Computed values

Crystal, Space group, Functional, Remark, Enthalpy of formation [eV per atom], experiment
C4Te6, No. 14, HSE06+D3(BJ), doubtful: it includes the strain energy of another functional's geometry, 0.9, -
Ir2CoFe13, No. 123, vdW-DF2, doubtful: it includes the strain energy of another functional's geometry, 0.1, -
Ni2IrRu7, No. 156, PET-OMat-S (machine-learned potential), -, 0.1, -
C12H10I2CdN2O4, P-1, r2SCAN+D3(BJ), -, -0.4, -
GeZrO3, No. 160, MACE-MPA-0 (machine-learned potential), -, -2.6, -
InGaTeS5, P1, HSE06, doubtful: it includes the strain energy of another functional's geometry, -0.3, -
PdIn, P6/mmm, MS2, doubtful: it includes the strain energy of another functional's geometry, -0.5, "PdIn (Pm-3m): formation enthalpy -122.8 kJ/mol, or -0.6364 eV/atom (powder, 320 K, liquid-tin solution calorimetry)"
Ti2ScAs, No. 63, HSE06, -, -0.8, -